Experiment gives Mg2GeSe4 (Pnma) a band gap of 2.02 eV (orthorhombic, single crystal). Calculations on orthorhombic Mg2GeSe4 [Pnma, #62] (on the r2SCAN structure) with LC-ωPBE yield a calculated lowest direct bandgap of 7.25 eV.
With revPBE+D3, we obtain for monoclinic copper phosphide (CuP2) [P2_1/c, #14] a calculated lowest direct bandgap of 0.86 eV.
Measurements on Lu2O3 (Ia-3) find a band gap of 5.5 eV (optical edge). With r2SCAN0, we obtain for C-type Lu2O3 a calculated lowest direct bandgap of 6.41 eV.
Experiment gives ZnS (P63mc) a band gap of 3.91 eV (2H, 2 K, gap at Gamma). Calculations on wurtzite ZnS [P63mc] with LAK yield a calculated lowest direct bandgap of 3.04 eV.
Calculations on monoclinic thallium chromium selenide (TlCr5Se8) [C2/m, #12] with HSE06 hybrid DFT yield a calculated lowest direct bandgap of 1.07 eV.
Calculations on orthorhombic potassium oxide (K2O2) [Cmce, #64] with r2SCAN+rVV10 yield a calculated lowest direct bandgap of 2.99 eV.
Calculations on orthorhombic InBa2SbSe5 [Cmc2_1, #36] with B3LYP yield a calculated lowest direct bandgap of 2.28 eV.
Calculations on pyrite-type NiSe2 [Pa-3] with r2SCAN0 yield a calculated lowest direct bandgap of 3.01 eV.